Simulation summary

formula & symmetry & case & functional & remark & result & measured \\
\hline
InGaO3 & Cm & neutral Ga-on-In antisite (6-fold site), 30-atom cell, from the pure elements & PBEsol & - & ΔE_f -0.74 eV & - \\
Mg1 Pb1(001) slab & #12 & 5.4 Å slab & RPBE & - & electron work function 3.85 eV & - \\
rock-salt CsH & Fm-3m & - & r2SCAN & - & calculated E_gap 2.68 eV & band gap 4.4 eV (at zero pressure) \\
As3 Ga1 Ti2 & #187 & neutral Ga interstitial (Ga_i), simulation box of 24 atoms & MS2 & doubtful: the cells may differ in a second way, such as a distortion that only some of them made, so their differences needn't come from the stated change & density of states N(E) averaged over approximately E_F ± 0.4 eV 0.455 states/eV per atom & - \\
Hf1 S1 Se1 & #11 & atomically thin sheet, 2L & rev-vdW-DF2 & - & ionisation energy 6.07 eV & - \\
Si2SnGe & Pmm2 & neutral Ge-on-Sn antisite (site 2 of 2), 24-atom cell, from the pure elements & PET-OMAD-S (machine-learned potential) & - & ΔE_f -0.21 eV & - \\
NaCaLaI6 & P312 & (11-20) surface, 15.9 Å film & PBE & - & average nearest-neighbor distance 3.112 Å; extent of the slab's atomic coordinates along the surface normal 15.62 Å; minimum interatomic distance 2.949 Å & - \\
H3 I1 Sr2 & #164 & neutral H vacancy (VH) (12-fold site), 24-atom supercell, referenced to the pure elements & SevenNet-l3i5 (machine-learned potential) & - & ΔE_f 0.34 eV & - \\
Be1 C1 Si1 Te1 & #160 & - & LDA & doubtful: it includes the strain energy of another functional's geometry & formation energy per atom 0.61 eV atom⁻¹ & - \\
In2Al3P2As3 & Cm & - & PBE & - & formation energy per atom -0.41 eV atom⁻¹ & - \\
S2 Se4 Sn2 V1 & #12 & atomically thin sheet, thickness 1 layer & PBE+D3(BJ) & - & total magnetic moment per atom 0.13 μ_B/atom & - \\
beta-Ag2Te(010) slab & #14 & 8.8 Å slab & PBEsol & - & electron work function 4.72 eV & - \\
BaSn & Cmcm & - & MS2 & - & density of states N(E) averaged over approximately E_F ± 0.2 eV 0.369 states/eV per atom; Fermi velocity averaged over the Fermi surface 3.495 10⁵ m/s & - \\
Al2 Nb1 O8 Ta1 & #8 & - & SevenNet-l3i5 (machine-learned potential) & - & formation energy per atom -2.62 eV atom⁻¹ & - \\
N5 Nb3 Ti2 & #187 & - & LDA & - & cell parameter a 2.897 Å; lattice parameter c 13.82 Å & - \\
Br1 Ge2 P1 & #31 & - & LDA & - & lowest ω_opt(Γ) (< 0 if imaginary) 38.53 cm⁻¹ & - \\
Bi1 Li1 O6 Ti2 & #146 & - & PBEsol & - & cell parameter a 5.361 Å; lattice parameter c 13.59 Å; mass density 6.002 g/cm³; average nearest-neighbor distance 1.935 Å; mean bond length at the Ti site for 3-fold coordination 1.858 Å & - \\
O2 Si1 & #2 & neutral O interstitial (O_i), 36-atom supercell, O-rich conditions & AM05 & doubtful: it includes the strain energy of another functional's geometry & ΔE_f 1.92 eV & - \\
S2 W1 & #194 & atomically thin sheet, thickness 1 layer & HSE06 & - & electron affinity χ 3.64 eV & S2 W1 (R3m): electron affinity 3.62 eV (film, 1 layer, inverse photoemission with UPS) \\
P2 S1 Si2 & #36 & - & PBEsol & - & cell parameter a 10.59 Å; b 6.263 Å; lattice parameter c 5.902 Å & - \\
hexagonal Mn3Ga & #194 & - & PBE & not the ground state; doubtful: the run may have ended in a false, metastable or unconverged electronic or spin state & density of states N(E) averaged over approximately E_F ± 0.2 eV 1.633 states/eV per atom; spin polarization near E_F 49.89 %; largest local spin magnetic moment μ_spin 1.306 μB & ordered moment 2.4 μB (D0_19, for Mn) \\
Cd1 Pt2 Sn1(11-20) slab & #187 & 8.3 Å slab & LDA & - & surface energy γ 1.39 J/m2 & - \\
Co1 Ge1 Ni1 Si3 & #160 & - & PBEsol & - & V/N 13.3 Å³/atom & - \\
As1 Nb2 P1(010) slab & #44 & 3.4 Å slab & optB88-vdW & doubtful: it includes the strain energy of another functional's geometry & surface energy γ 1.94 J/m2 & - \\